Computed values

PBE+U run on Ir2EuP2 (space group P3_221) finished: lattice parameter along the a axis = 6.747 angstrom, cell length c = 7.127 angstrom [measured: a = 6.671, c = 7.055 Å]
PBEsol run on Cd4SSeTe2 (space group Pm), (001) biaxial strain, ε = -1.2% finished: lattice parameter along the a axis = 7.122 angstrom, cell length b = 4.348 angstrom, cell length c = 7.721 angstrom, theoretical density = 5.667 g cm⁻³, mean nearest-neighbour distance = 2.619 angstrom, minimum first-shell distance around Cd = 2.516 angstrom
GW (G0W0@PBEsol) run on WCaBa2S6 (space group I4/m) finished: theoretical band-gap energy = 0.87 eV
PBE0@PBE run on Sr2Ca2As2O (space group Cmm2), +1% biaxial strain in the (100) plane finished: theoretical band-gap energy = 2.72 eV
HSE06@PBE run on CuAu-ordered Ga2PAs (space group P-4m2), -0.5% uniaxial strain along [001] finished: theoretical minimum direct energy gap = 1.923 eV [measured: GaP0.5As0.5 (alloy, F-43m): smallest direct gap 2.04 eV (polycrystal, 1e+17 carriers per cm³, 300 K, electroreflectance)]
r²SCAN run on Co2LaBaO6 (space group P4/mmm), FM ordering (remark: doubtful) finished: magnetic moment = 0.46 Bohr magnetons per atom [measured: Ba0.5La0.5CoO3 (P4/mmm): saturation moment per atom 0.4 μB (5 K, SQUID magnetometry)]
PBEsol run on zinc monoselenide (space group P6_3mc), lattice parameters set to ZnS values finished: G_VRH = 21.33 GPa, modulus of elasticity (Hill average) = 60.50 GPa, C11 = 150.8 GPa, C12 = 116.4 GPa, C13 = 97.51 GPa [measured: unstrained ZnSe (F-43m): shear modulus 29.1 GPa, Young's modulus 70.3 GPa]
vdW-DF2 run on NbCrS2Se2 (space group P2/m), +1.2% [010] uniaxial strain finished: magnetic moment = 0.44 Bohr magnetons per atom
PBEsol run on ZnCrTe2 (space group Pmmm) (remark: not the ground state) finished: cell volume per atom = 22.2 Å3/atom
LAK run on LuGaO3 (space group R3), lattice parameters set to GaScO3 values finished: theoretical band-gap energy = 4.52 eV
PBE run on LiAl5S8 (space group F-43m) finished: cell volume per atom = 18.3 Å3/atom
PBE run on MoW2Nb (space group Pm), pressurized to 6 GPa finished: electronic density of states near the Fermi level (within about 0.2 eV) = 0.424 states/eV per atom, average vF = 7.596 10⁵ m/s
PBEsol run on InGa2AlO6 (space group Cm), +1% biaxial strain in the (001) plane finished: theoretical band-gap energy = 2.23 eV
LDA run on LuCd3 (space group Fm-3m), at 3 GPa finished: electronic density of states near the Fermi level (within about 0.2 eV) = 0.330 states/eV per atom, average vF = 8.533 10⁵ m/s
PBE run on rock-salt calcium monoselenide, pressurized to 0.5 GPa (remark: without LO-TO splitting) finished: highest optical phonon frequency at Γ = 173 1/cm [measured: CaSe (Fm-3m) at ambient pressure: highest zone-centre phonon 168 cm⁻¹ (single crystal, infrared reflection)]
PBE run on Co7Hf4Ge6 (space group Im-3m), (110) plane strained biaxially by +2.4%, remaining dimensions unchanged finished: theoretical band-gap energy = 0.00 eV
PBE run on PbZrSi2O8 (space group Pmmm) finished: theoretical density = 5.989 g cm⁻³, mean nearest-neighbour distance = 1.913 angstrom, lattice parameter along the a axis = 3.017 angstrom, cell length b = 6.587 angstrom, cell length c = 6.734 angstrom, average distance from the Zr site to its 6 nearest neighbors = 2.048 angstrom
RPBE run on Cs2HfMgBr6 (space group P-3m1) finished: cell volume per atom = 36.7 Å3/atom
LDA run on NaNiO2 (space group Cmcm), spins ferromagnetic finished: theoretical band-gap energy = 0.00 eV
PBE run on GaYP2 (space group P-4m2) finished: minimum optical phonon frequency ω_min at the Γ point (imaginary modes negative) = 68.15 1/cm
PBE run on NaLiClBr (space group R3m), (0001) biaxial strain, ε = -1.5% finished: relative change in the (0001) interplanar spacing = 0.935 %
PBEsol run on Si2CGe (space group I-42d), (001) biaxial strain, ε = -1% finished: minimum optical phonon frequency ω_min at the Γ point (imaginary modes negative) = 145.9 1/cm
PBEsol run on VMnB (space group Fmmm) finished: cell volume per atom = 9.3 Å3/atom
PBE run on InNiSi (space group I4mm) finished: electronic density of states near the Fermi level (within about 0.2 eV) = 0.538 states/eV per atom, average vF = 7.777 10⁵ m/s
r²SCAN+D4 run on GaB7N8 (space group Imm2), pressurized to 1.5 GPa finished: hole eff. mass (directional harmonic avg.) = 0.789 m_0
PBEsol run on manganese germanium nitride (space group P3m1), (0001) biaxial strain, ε = +1% (remark: not the ground state) finished: magnetic moment = 0.62 Bohr magnetons per atom
PBE run on PtPdGeSi (space group Pm), (100) biaxial strain, ε = -1.5% finished: lattice parameter along the a axis = 5.813 angstrom, cell length b = 3.584 angstrom, cell length c = 6.060 angstrom, theoretical density = 10.58 g cm⁻³, mean nearest-neighbour distance = 2.463 angstrom, minimum first-shell distance around Si = 2.430 angstrom
PBEsol run on SnAuIn3 (space group Cm), (001) biaxial strain, ε = +1.2% (remark: doubtful) finished: E_strain = 2.283 meV per atom
PET-OMat-S (machine-learned potential) run on Ru2HfN3 (space group P-3m1) finished: C44 = 162.4 GPa, isotropic Poisson ratio (VRH) = 0.288, aggregate compressional wave velocity VP = 6.555 km s⁻¹, transverse acoustic velocity vT in polycrystalline form = 3.579 km s⁻¹, Debye temperature ΘD from the average sound velocity = 546.3 K
MACE-MPA-0 (machine-learned potential) run on Co7Ti4Ge6 (space group Im-3m), pressurized to 4 GPa finished: cell volume per atom = 12.9 Å3/atom
WC run on Al3RhRu2 (space group P-3m1) finished: electronic density of states near the Fermi level (within about 0.2 eV) = 0.532 states/eV per atom
PBE run on TiPbO2S (space group Amm2), pressurized to 4 GPa finished: lattice parameter along the a axis = 4.854 angstrom, cell length b = 5.642 angstrom, cell length c = 5.693 angstrom, theoretical density = 6.798 g cm⁻³, mean nearest-neighbour distance = 2.119 angstrom, minimum first-shell distance around Ti = 1.793 angstrom